First-principles data

C4HfTi3 (R-3m, no. 166) by DFT (r2SCAN) => bulk modulus B 255 GPa
FeNbO4 (C2/m, no. 12) by r2SCAN+U => bulk modulus B 177 GPa
Ga4Ni3Rh (R3, no. 146) by DFT (PBEsol) => bulk modulus B 172 GPa
Ag2CdGeS4 (Pmn21, no. 31) by DFT (r2SCAN) => bulk modulus B 59 GPa
NiO4Se (Cmcm, no. 63) by r2SCAN+U => bulk modulus B 83 GPa
Al5Fe6Ga (Cmmm, no. 65) by DFT (r2SCAN) => bulk modulus B 140 GPa
La2Zn5Sn (Cmcm) by DFT (r2SCAN) => bulk modulus B 71 GPa
N3SrTa2 (P63/mcm, no. 193) by DFT (r2SCAN) => bulk modulus B 233 GPa
Ga3Ni12Sn (Im-3m, no. 229) by DFT (r2SCAN) => bulk modulus B 197 GPa
GeMg2O4 (Pnma, no. 62) by r2SCAN+U => bulk modulus B 123 GPa [experiment: bulk modulus 120 GPa (Brillouin spectroscopy)]
B2La4N5 (C2/m, no. 12) by DFT (r2SCAN) => bulk modulus B 138 GPa
GeScTe4 (P-1, no. 2) by r2SCAN+D4 => bulk modulus B 16 GPa